First-principles data

InAuTe2 (I-42m, no. 121) | DFT (PBEsol) | B0: 19 GPa
La4NiPt3Zn2 (Cm) | PET-OMat-S (machine-learned potential) | B0: 81 GPa
YScF6 (Fm-3m) | PET-MAD-S 1.6 (machine-learned potential) | B0: 86 GPa
Hf3NbC2Si2 (P3m1) | PET-OMat-S (machine-learned potential) | B0: 170 GPa
Zn5Ag (P-62m, no. 189) | DFT (LDA) | B0: 118 GPa
Al3AgCo2 (P4/mmm, no. 123) | PET-OMat-S (machine-learned potential) | B0: 129 GPa
Pb2CdSe3 (P-3m1, no. 164) | DFT (PBEsol) | B0: 59 GPa
Cu4CoNb (F-43m, no. 216) | DFT (PBEsol) | B0: 199 GPa
In4Sr3 (Immm, no. 71) | PET-OMAD-S (machine-learned potential) | B0: 28 GPa
InMn2CuS4 (I-42m, no. 121) | B3LYP | B0: 57 GPa
Sc4Ga3Si5 (Cm) | PET-OMAD-S (machine-learned potential) | B0: 83 GPa
Cd3Zn2S3Se2 (R3m) | PET-OMat-S (machine-learned potential) | B0: 54 GPa
ZnFe3 (P-6m2, no. 187) | DFT (PBEsol) | B0: 246 GPa
Bi3Li12Sb (Pm-3m, no. 221) | DFT (PBEsol) | B0: 31 GPa
AgZr2Y2 (I4/mmm, no. 139) | DFT (PBEsol) | B0: 74 GPa
CrCdInF6 (P312) | hybrid DFT (HSE06) | B0: 31 GPa
Sn6S2Se3Te (P2/m, no. 10) | MACE-MPA-0 (machine-learned potential) | B0: 48 GPa
Pd2YLaMg2Si4 (C222, no. 21) | PET-OMAD-S (machine-learned potential) | B0: 99 GPa
Pb2W6GeP3 (Cmm2, no. 35) | PET-OMAD-S (machine-learned potential) | B0: 133 GPa
HgSn2Pb2S5 (Cm, no. 8) | DFT (PBEsol) | B0: 46 GPa
Hg4CdSTe4 (Imm2, no. 44) | DFT (PBEsol) | B0: 45 GPa
Zn2LaMg2 (I4/mmm, no. 139) | SevenNet-l3i5 (machine-learned potential) | B0: 47 GPa
MnCuYGe2 (I-4m2, no. 119) | MACE-MPA-0 (machine-learned potential) | B0: 90 GPa
Al2Ga3Lu (P-3m1, no. 164) | DFT (PBEsol) | B0: 79 GPa
Al3GaAs2Sb2 (P3m1, no. 156) | PET-OMat-S (machine-learned potential) | B0: 53 GPa
AgNiTe (P4/nmm, no. 129) | hybrid DFT (HSE06) | B0: 85 GPa
Sr2BaGa (P4mm) | SevenNet-0 (machine-learned potential) | B0: 18 GPa
Sc3NiGa2Al3 (P-62m) | DFT (PBEsol) | B0: 104 GPa
BaSrAsCl (R3m, no. 160) | PET-OMat-S (machine-learned potential) | B0: 26 GPa
Ag2PbSe2 (I4/mmm, no. 139) | PET-OMat-S (machine-learned potential) | B0: 53 GPa
antiperovskite AlTi3C | DFT (PBEsol) | B0: 163 GPa; vs measured: bulk modulus = 140.4 GPa (powder)
GaAgO2 (I-42d, no. 122) | PET-OMAD-S (machine-learned potential) (remark: doubtful: the cell is unstable against strain in DFT) | B0: 112 GPa; vs measured: GaAgO2 (3-layer polytype, R-3m): bulk modulus = 169 GPa (powder, synchrotron XRD to 9.7 GPa)